compound, space group, case, method, result, measured
Sr3As2, P-3m1, -, M08-HX, theoretical Eg^dir 3.169 eV, -
tetragonal CdIn2S4, "P-42m, tetragonal", -, HSE03, theoretical Eg^dir 2.238 eV, "CdIn2S4 (Fd-3m): smallest direct gap 2.62 eV (300 K, absorption)"
rhombohedral In2S4Zn, "R3m, rhombohedral", -, LDA+U, theoretical Eg^dir 0.526 eV, "band gap 2.86 eV (single crystal, optical absorption at room temperature)"
rhombohedral Pb4S4SeSn, "R-3m, rhombohedral", "biaxial ε∥ = -1%, (0001) plane", HSE06 hybrid DFT, theoretical Eg^dir 0.520 eV; strain energy per atom 1.435 meV per atom; average in-plane stress (σxx + σyy)/2 (tensile > 0) -0.867 GPa, -